- Ti8Rh [I4/mmm], at 12 GPa: r2SCAN meta-GGA average volume per atom 15 Å³ per atom
- ZrAgAl [P-62m]: r2SCAN meta-GGA average volume per atom 19 Å³ per atom
- Sb3Se4 [P63/m]: r²SCAN+SOC average volume per atom 29 Å³ per atom
- CaCu4In [F-43m], at 6 GPa: MS1 average volume per atom 15 Å³ per atom
- Hf4WSe5Te5 [P3m1]: r²SCAN+rVV10 average volume per atom 27 Å³ per atom
- C38H40Cl6N6O2S2 [P-1]: r²SCAN+D3(BJ) (remark: doubtful: the cell isn't fully relaxed) average volume per atom 11 Å³ per atom [experiment: volume 11.05 Å³/atom (173 K, diffraction)]
- NaZn2AlSe4 [I-42m]: vdW-DF average volume per atom 26 Å³ per atom
- double perovskite Ba2MnMoO6 [Fm-3m]: MS2 average volume per atom 14 Å³ per atom [experiment: volume 13.69 Å³/atom (diffraction)]
- Cs2CrOBr5 [I4mm]: DFT (PBEsol) average volume per atom 32 Å³ per atom
- RhPdIn2 [Fm-3m]: HSE06 hybrid DFT average volume per atom 17 Å³ per atom
- K2FeF5 [P4/mmm]: r2SCAN meta-GGA average volume per atom 17 Å³ per atom [experiment: K2FeF5 (C2/m): volume 15.10 Å³/atom (296 K, diffraction)]
- C10H14FeN4O12 [P-1], at 8 GPa: rVV10 (remark: doubtful: two programs disagree under rVV10) average volume per atom 7 Å³ per atom [experiment: C10H14FeN4O12 (P-1) at ambient pressure: volume 9.23 Å³/atom (292 K, diffraction)]
- Pb7Bi2 [P-31m]: r²SCAN+SOC average volume per atom 32 Å³ per atom
- wolfram [Fd-3m], under biaxial strain of +0.75% in the (001) plane: EAM (force field) average volume per atom 17 Å³ per atom [experiment: unstrained W (Im-3m): volume 15.85 Å³/atom (diffraction)]
- Co4PdNi [P-6m2]: HSEsol average volume per atom 12 Å³ per atom
- HfTiPt9In [I4/mmm], at 4 GPa: SevenNet-0 (machine-learned potential) average volume per atom 16 Å³ per atom
- Ta6Zr6PdPt3 [R3]: MACE-MPA-0 (machine-learned potential) average volume per atom 19 Å³ per atom
- PtPd7 [Cmmm]: EAM (force field) average volume per atom 15 Å³ per atom
- NiAuIn [Imma], under uniaxial strain of +0.8% in the [010] direction: r2SCAN meta-GGA average volume per atom 18 Å³ per atom
- MgAg2SnSe4 [I-42m]: DFT (PBEsol) average volume per atom 27 Å³ per atom
- Mg3Al2S6 [R3]: r2SCAN meta-GGA average volume per atom 23 Å³ per atom
- SeOCl2 [P21/m], at 2 GPa: r²SCAN+D3(BJ) average volume per atom 22 Å³ per atom
- CaGeC2O6 [R-3]: r2SCAN meta-GGA average volume per atom 12 Å³ per atom
- CoPt2Cu2Al [Fmm2], at 6 GPa: EAM (force field) (remark: doubtful: it relaxed to a cell whose proportions differ from the given one's by over 8%) average volume per atom 13 Å³ per atom